First-principles data

MoVP2 (Imm2, No. 44) by MACE-MPA-0 (machine-learned potential) -> formation enthalpy -0.7 eV atom⁻¹
hafnia (P4_2/nmc, No. 137) by PBEsol -> formation enthalpy -3.6 eV atom⁻¹; vs experiment: HfO2 (monoclinic, P21/c): formation enthalpy -1144.7 kJ/mol (298 K)
Sr2HfNbO6 (P4/mmm, No. 123) by r2SCAN -> formation enthalpy -3.3 eV atom⁻¹
WMoN2 (Pmm2), +1% biaxial strain in the (010) plane by SevenNet-0 (machine-learned potential) -> E(ε) − E(0) 3.542 meV atom⁻¹, average in-plane normal stress (+ tensile, − compressive) 5.360 GPa
Cu5Co3 (Im-3m, No. 229) by WC -> D(E) averaged from about 0.2 eV below to about 0.2 eV above E_F 1.023 states/eV per atom, spin polarization near the Fermi level -67.97 %, highest spin magnetic moment among all atomic sites 1.310 μB
TiNbCSi (R3m, No. 160) by PBEsol -> formation enthalpy -0.7 eV atom⁻¹
TiMo2Si2C5 (R3m), +4.5% uniaxial strain along [1-100] by PBE -> D(E) averaged from about 0.2 eV below to about 0.2 eV above E_F 0.407 states/eV per atom, E(ε) − E(0) 17.56 meV atom⁻¹, tension-positive uniaxial stress 10.60 GPa
MgZnNI (R3m, No. 160), at 8 GPa by PBE -> lattice parameter a 3.433 Å, c-axis lattice parameter 18.62 Å, ρ 6.045 g/cm^3, mean nearest-neighbor separation 2.361 Å, minimum first-shell coordination distance d_min of Zn 2.157 Å, maximum first-shell bond length around zinc 2.157 Å
CdAl (R-3m, No. 166) by PW91 -> volume per atom 20 Å3/atom
alpha-SnO (P4/nmm), -1.5% biaxial strain in the (001) plane by rev-vdW-DF2 -> D(E_F) 0.022 states/eV per atom, E(ε) − E(0) 4.622 meV atom⁻¹, average in-plane normal stress (+ tensile, − compressive) -2.595 GPa
Sr3Fe4Ni2Ge6 (Immm, No. 71) by PBE -> lattice parameter a 4.097 Å, cell length b 10.80 Å, c-axis lattice parameter 12.25 Å
ordered CdSe0.5Te0.5 (P-6m2, No. 187) by LDA -> D(E) averaged from about 0.2 eV below to about 0.2 eV above E_F 0.177 states/eV per atom, ⟨v_F⟩ 4.185 10⁵ m/s
Ge2Sb2Se5 (Cm, No. 8) by HSE03 (remark: doubtful: the gap is so narrow that the bands may be crossed or inverted) -> calculated band gap 0.1 eV
antifluorite rubidium selenide (Fm-3m, No. 225), +1.6% biaxial strain in the (110) plane by r²SCAN+D3(BJ)-ATM -> softest optical mode frequency at q = 0 (negative if unstable) 75.99 cm⁻¹, ε_∞ (isotropic average) 3.102, static refractive index n(0) averaged over directions 1.761
cadmium iodide, freestanding sheet by r²SCAN+D3(BJ) -> calculated smallest direct gap 3.136 eV
Pd2Si (P-62m), +2.4% uniaxial strain along [1-100] by r2SCAN -> D(E) averaged from about 0.2 eV below to about 0.2 eV above E_F 0.201 states/eV per atom, E(ε) − E(0) 2.340 meV atom⁻¹, tension-positive uniaxial stress 2.330 GPa
Ag3Cu2NiAl2 (Amm2, No. 38) by LDA (remark: doubtful: it includes the strain energy of another functional's geometry) -> formation enthalpy -0.1 eV atom⁻¹
ordered CdS0.5Se0.5 (P3m1, No. 156), -1% biaxial strain in the (0001) plane by PBEsol -> lattice parameter a 4.173 Å, c-axis lattice parameter 20.85 Å, ρ 5.322 g/cm^3, mean nearest-neighbor separation 2.560 Å, minimum first-shell coordination distance d_min of Cd 2.519 Å, maximum first-shell bond length around cadmium 2.633 Å
W2MoS5Se (Cm, No. 8), +2% uniaxial strain along [010], other dimensions held by PBE -> hole conductivity effective mass (directional harmonic mean) 0.643 m0
ordered Cd0.25Zn0.75O (P3m1, No. 156), +1.5% biaxial strain in the (0001) plane, other dimensions held by PBE -> E(ε) − E(0) 4.244 meV atom⁻¹, average in-plane normal stress (+ tensile, − compressive) 3.498 GPa
ordered In0.6Ga0.2Al0.2N (R3m, No. 160) by GFN1-xTB (tight binding) -> volume per atom 15 Å3/atom
Zn2V3FeO8 (C2/m, No. 12) by PBE+U -> lattice parameter a 10.49 Å, cell length b 6.033 Å, c-axis lattice parameter 6.043 Å, lattice angle β of the conventional cell 125.0 degrees
CdH2 (Fm-3m) by r2SCAN -> volume per atom 11 Å3/atom
α-MnS (Fm-3m), at 6 GPa by PBE (remark: not the ground state; without LO-TO splitting) -> highest-frequency Γ mode without LO–TO splitting 269 cm⁻¹; vs experiment: MnS (rock salt, Fm-3m) at ambient pressure: highest zone-centre phonon 185 cm⁻¹ (infrared reflectance)
Ag4PdNiSn2 (Pm, No. 6), -1% biaxial strain in the (001) plane by MACE-MPA-0 (machine-learned potential) -> volume per atom 18 Å3/atom
CsNaPdI2Br4 (I-4m2, No. 119) by PBE -> calculated smallest direct gap 0.709 eV
TiHfCN (P4/mmm) by r2SCAN (remark: without LO-TO splitting) -> highest-frequency Γ mode without LO–TO splitting 606 cm⁻¹
Ru5Pt (P-6m2, No. 187) by PBE -> volume per atom 14 Å3/atom
WMoSeTe3 (P3m1), -1% biaxial strain in the (0001) plane by LDA -> effective mass of electrons 0.47 m0
In3N2Sb (Imm2, No. 44) by r2SCAN -> volume per atom 20 Å3/atom
baddeleyite titanium dioxide, -1% biaxial strain in the (010) plane by PBEsol -> effective mass of electrons 1.50 m0; vs experiment: unstrained TiO2 (anatase, I41/amd): electron mass 1 m_e (approximate)
ordered Sc0.5Ga0.25Al0.25N (C2/m, No. 12) by PBE -> Ga-site bond length averaged over the 6 nearest neighbours 2.163 Å